DFT results

chromous oxide (space group P4/mmm); r2SCAN (remark: the magnetic order is undecided); net moment 0.0 μB per atom
copper manganite (space group I41/amd); r2SCAN; density 5.50 g/cm³; energy above competing phases 23 meV/atom; cohesive energy 4.81 eV/atom; states at Fermi level 0.47 per eV per atom [expt.: CuMn2O4 (Fd-3m): density = 5270 kg/m³]
rock-salt manganous oxide (space group Fm-3m); PBE+U; net moment 0.0 μB per atom
ferric fluoride (space group P-62c); r2SCAN+U; largest atomic moment 4.07 μB; magnetisation 0.00 T; lead of parallel spins over the best other order -132 meV per magnetic atom [expt.: FeF3 (Fd-3m): ordered moment = 3.32 μB (for Fe, by neutron scattering); FeF3 (R-3c): saturation magnetisation = 0.004 T (300 K)]
GaMn2NaO4 (space group I-42m); r2SCAN+U; density 4.21 g/cm³; energy above competing phases 26 meV/atom
Co5Fe4Mn (space group P4/m); r2SCAN; density 8.27 g/cm³; energy above competing phases -1 meV/atom; cohesive energy 4.79 eV/atom; states at Fermi level 0.18 per eV per atom
lithium fluoride (space group P63/mmc); r2SCAN; volume 9 Å³ per atom [expt.: LiF (Fm-3m): volume = 8.17 Å³/atom (diffraction)]
SrFe2As2 (space group P2/c); r2SCAN; largest atomic moment 3.10 μB; magnetisation 0.00 T; size of the spin polarisation at Fermi level 0.0 %; lead of parallel spins over the best other order -148 meV per magnetic atom [expt.: SrFe2As2 (orthorhombic): ordered moment = 1 μB (for Fe, approximate, neutron diffraction)]